With PET-MAD-S 1.6 (machine-learned potential), we obtain for Ca2N (R-3m) a volume of 24 Å³/atom. Measurements on Ca2N (R-3m) find a volume of 24.02 Å³/atom (298 K, diffraction).
Calculations on ordered Ge0.5Si0.5O2 (Pmn21, no. 31) with MACE-MPA-0 (machine-learned potential) yield a volume of 9 Å³/atom.
With PET-MAD-S 1.6 (machine-learned potential), we obtain for Se5 Ta1 V1 (I4mm, no. 107) (at 2 GPa) a volume of 35 Å³/atom.
With PET-OMAD-S (machine-learned potential), we obtain for Hf2 O8 Si1 W1 (Pm, no. 6) (at 3 GPa) a volume of 11 Å³/atom.
With DFT (LDA), we obtain for ordered Cd0.5Zn0.5O (P4mm, no. 99) a volume of 12 Å³/atom.
Calculations on Be3ZnO4 (Amm2) (+1.5% uniaxial strain along [010]) with MACE-MPA-0 (machine-learned potential) yield a volume of 9 Å³/atom.
With DFT-PBEsol, we obtain for RuIr (P-3m1) a volume of 14 Å³/atom.
Calculations on ordered GaTe0.25Se0.75 (P3m1, no. 156) with PET-MAD-S 1.6+D3(BJ) (machine-learned potential) yield a volume of 26 Å³/atom.